First-principles data

| crystal | space group | functional | remark | result | lab value |
|---|---|---|---|---|---|
| Ag6Zn | C2/m | SG4 | - | atomic volume 16.3 Å3/atom | - |
| Ba4Y3LuO10 | Cm | r2SCAN+D3(BJ)-ATM | - | atomic volume 18.3 Å3/atom | - |
| L12 ZrPt3 | Pm-3m | WC | - | electronic density of states near the Fermi level (within about 0.2 eV) 0.172 states/eV per atom; average v_F 3.722 10⁵ m/s | - |
| rhombohedral PdAl₄Si | R3̄m, No. 166 | rMS-RPBEl | - | calculated energy gap 0.00 eV | - |
| hexagonal ReAlB₄ | P6/mmm, No. 191 | GGA-PBEsol | - | ΔE_f 0.04 eV atom⁻¹ | - |
| rhombohedral ScIn₂YN₄ | R3m, No. 160 | GGA-PBEsol | - | low-frequency dielectric constant 43.9 | - |
| rhombohedral Be₃MgS₂Se₂ | R3m, No. 160 | SevenNet-l3i5 (machine-learned potential) | - | atomic volume 18.0 Å3/atom | - |
| Ta2NbSnS8 | Pmm2 | r2SCAN+D3(BJ) | - | electronic density of states near the Fermi level (within about 0.4 eV) 0.455 states/eV per atom | - |
| trigonal SnZr₂S₃Se₃ | P3m1, No. 156 | r2SCAN+D3(BJ) | without LO-TO splitting | top zone-centre optical mode 334 cm^-1 | - |
| rhombohedral PtNi₂Si₄ | R3̄m, No. 166 | GFN1-xTB (tight binding) | - | lowest Γ-point phonon frequency excluding acoustic modes (imaginary reported as negative) 42.35 cm^-1 | - |
| rhombohedral magnesium germanium nitride | R3m, No. 160 | GGA-PBEsol | - | calculated minimum direct energy gap 0.221 eV | MgGeN2 (Pna21): band gap 4.28 eV (film, optical transmittance) |
| orthorhombic Ba₂CaAu | Amm2, No. 38 | GGA-PBEsol | - | ν_VRH 0.321; longitudinal sound velocity v_l (polycrystalline) 2.250 km/s; transverse elastic wave velocity in the polycrystal 1.155 km/s; Debye temperature derived from elastic moduli 111.1 K | - |